DFT results

TASK run on Pb2SSe (Pm, #6), Br_S center (site 2 of 3), 1 in every 6 substituted finished: calculated widest gap near the Fermi level = 1.006 eV, calculated gap between filled and empty levels = 0.000 eV [experimental value: undoped PbS0.5Se0.5 (alloy, Fm-3m): band gap = 0.33 eV (300 K)]
DD-PBE0 run on Sr3CaO4 (Pm-3m) finished: calculated widest gap near the Fermi level = 5.909 eV, calculated gap between filled and empty levels = 5.909 eV
r2SCAN+D3(BJ)-ATM run on CaPtF6 (R-3) finished: calculated widest gap near the Fermi level = 3.247 eV, calculated gap between filled and empty levels = 3.247 eV
r2SCAN run on LiO (P-6m2, #187), V_O⁰ center, 48-atom simulation cell finished: calculated widest gap near the Fermi level = 2.620 eV, calculated gap between filled and empty levels = 2.620 eV [experimental value: undoped LiO (P63/mmc): optical gap = 3.0 eV (powder, 295 K, UV/Vis diffuse reflectance)]
HSE06 run on MgPb2SnTe4 (P2/m, #10), Sb_Pb center (site 1 of 2), 1 in every 8 substituted finished: calculated widest gap near the Fermi level = 0.263 eV, calculated gap between filled and empty levels = 0.000 eV
r2SCAN+rVV10 run on titanite-type CaGe2O5 (C2/c, #15), Mg_Ge center (6-fold site), 1 in every 8 substituted (remark: doubtful: the cells may differ in a second way, such as a distortion that only some of them made, so their differences needn't come from the stated change) finished: calculated widest gap near the Fermi level = 2.794 eV
HSE06 run on SnSi13 (Imm2, #44), As_Si center (site 1 of 7), 1 in every 26 substituted finished: calculated widest gap near the Fermi level = 0.445 eV, calculated gap between filled and empty levels = 0.000 eV
v2-sregTM run on ilmenite-type MgGeO3 (R-3, #148) finished: calculated widest gap near the Fermi level = 4.442 eV, calculated gap between filled and empty levels = 4.442 eV [experimental value: MgGeO3 (Pbca): optical gap = 5.68 eV (polycrystal, 295 K, diffuse reflectance)]
HSE06 run on MgInSiN3 (Cc, #9), Al_Si center, 1 in every 8 substituted (remark: doubtful: the run may have ended in a false, metastable or unconverged electronic or spin state) finished: calculated widest gap near the Fermi level = 3.132 eV, calculated gap between filled and empty levels = 0.000 eV
r2SCAN run on α-Cu3V2O8 (P-1), W substituting for V, 1 in 4 finished: calculated widest gap near the Fermi level = 0.677 eV, calculated gap between filled and empty levels = 0.000 eV [experimental value: undoped Cu3V2O8 (P-1): band gap = 2.18 eV (powder, diffuse reflectance)]
r2SCAN run on CdZn2SSe2 (I-4m2, #119), V_Se⁰ center, 30-atom simulation cell finished: calculated widest gap near the Fermi level = 1.956 eV, calculated gap between filled and empty levels = 1.956 eV
LC-ωPBE run on CdZnO2 (P-4m2, #115) finished: calculated widest gap near the Fermi level = 6.644 eV, calculated gap between filled and empty levels = 6.644 eV